First-principles data

At the r2SCAN level, Al2 Ge1 Si1 Tc2 (Pc, #7) shows a theoretical minimum direct band gap of 0.93 eV.
According to HSE06, O4 Si1 Sn2 (Ima2, #46) has a theoretical minimum direct band gap of 3.56 eV.
According to HSE06, LiCaH3 (lithium calcium hydride) (P4/mbm, #127) has a theoretical minimum direct band gap of 3.56 eV.
At the HSE06 level, Rb2RaO2 (rubidium radium oxide) (P-3m1, #164) shows a theoretical minimum direct band gap of 3.04 eV.
At the HSE06 level, ordered Ga0.5Al0.5I2 (I-4, #82) shows a theoretical minimum direct band gap of 3.75 eV.
At the r2SCAN level, Cd1 O4 Sb2 (C2/m, #12) shows a theoretical minimum direct band gap of 2.84 eV.
At the r2SCAN level, CsZrF5 (cesium zirconium fluoride) (C2/c, #15) shows a theoretical minimum direct band gap of 7.43 eV.
According to HSE06+D3, mercury thiogallate (I-42m, #121) has a theoretical minimum direct band gap of 2.56 eV, a D_calc of 5.15 g cm⁻³ and an E_hull (compound itself excluded from the hull) of 12 meV atom⁻¹. When HgGa2S4 (I-4) is measured, the smallest direct gap is 2.84 eV. When HgGa2S4 (defect chalcopyrite, I-4) is measured, the density is 5 g/cm³.
According to HSE06, LiTl3Cl6 (lithium thallium chloride) (R-3, #148) has a theoretical minimum direct band gap of 3.11 eV.
According to HSE06, PbZnCl6 (lead zinc chloride) (C2, #5) has a theoretical minimum direct band gap of 2.82 eV.
According to HSE06, Ca4 F2 S3 (R-3m, #166) has a theoretical minimum direct band gap of 4.71 eV.
At the LDA level, SrCaZnF6 (strontium calcium zinc fluoride) (Cmc2_1, #36) shows a theoretical minimum direct band gap of 5.07 eV.
At the HSE06 level, K2NaAlP2 (potassium sodium aluminum phosphide) (Ibam, #72) shows a theoretical minimum direct band gap of 2.64 eV.
According to HSE06, Al3 B1 O6 (Pnma, #62) has a theoretical minimum direct band gap of 7.73 eV.
According to HSE06+D3, BeGaAsI (P-3m1) has a theoretical minimum direct band gap of 1.68 eV, a D_calc of 4.92 g cm⁻³ and an E_hull (compound itself excluded from the hull) of 185 meV atom⁻¹.
According to HSE06, BaP3 (barium phosphide) (C2/m, #12) has a theoretical minimum direct band gap of 0.56 eV.
At the HSE06 level, AgAuSc2O4 (R-3m) shows a theoretical minimum direct band gap of 2.98 eV, a D_calc of 6.88 g cm⁻³ and an E_hull (compound itself excluded from the hull) of 10 meV atom⁻¹.
According to r2SCAN+rVV10, Br1 Cl2 Cr2 F1 (Pm, #6) has a theoretical minimum direct band gap of 1.17 eV.
According to HSE06, TmBiS3 (R-3) (remark: 4f levels left out) has a theoretical minimum direct band gap of 2.68 eV.
According to HSE06, CrTiO5 (C2/c) has a theoretical minimum direct band gap of 2.93 eV.
According to HSE06, Cl1 Cu1 P4 Se3 (P2_1/c, #14) has a theoretical minimum direct band gap of 2.52 eV.
At the HSE06 level, powellite (calcium molybdate) shows a theoretical minimum direct band gap of 4.88 eV. Measurements on CaMoO4 (I41/a) find a band gap of 3.87 eV (powder, optical band gap).
According to HSE06, F4 Mo1 O4 U1 (P321, #150) has a theoretical minimum direct band gap of 4.55 eV.
At the r2SCAN+rVV10 level, lead(IV) sulfide (I4/mcm, #140) shows a theoretical minimum direct band gap of 1.00 eV.
According to HSE06, K2 O6 Si1 Te1 (R3, #146) has a theoretical minimum direct band gap of 5.26 eV.
According to HSE06, As4 I1 O6 Rb1 (P6/mmm, #191) has a theoretical minimum direct band gap of 4.20 eV.
According to HSE06, Na3TlI4 (sodium thallium iodide) (Pm-3m, #221) has a theoretical minimum direct band gap of 2.54 eV.
According to HSE06, MoBS3 (P-3m1) has a theoretical minimum direct band gap of 2.37 eV.
According to HSE06, B-vanadium pentoxide has a theoretical minimum direct band gap of 2.81 eV. As measured, V2O5 (Pmmn) has a smallest direct gap of 2.3 eV (powder, diffuse reflectance).
At the HSE06 level, thallium gallium disulfide (I4/mcm, #140) shows a theoretical minimum direct band gap of 1.24 eV. In experiments on TlGaS2 (monoclinic, C2/c), the smallest direct gap is 2.62 eV (single crystal, low temperature, exciton peak plus estimated exciton binding energy, exciton absorption).
At the HSE06 level, SrHgP2S6 (P312) shows a theoretical minimum direct band gap of 2.65 eV.
At the HSE06 level, Al1 H4 I3 Sr2 (P2_1, #4) shows a theoretical minimum direct band gap of 4.83 eV.